Experiment gives BaSi (Cmcm) a volume of 30.97 Å³/atom (diffraction). Within SevenNet-0 (machine-learned potential), barium monosilicide (BaSi) (space group Cmcm) is found to have a V/N of 31.7 A^3/atom.
Within r2SCAN, CuAgIrRu (space group P3m1) is found to have a K_0 of 205 GPa.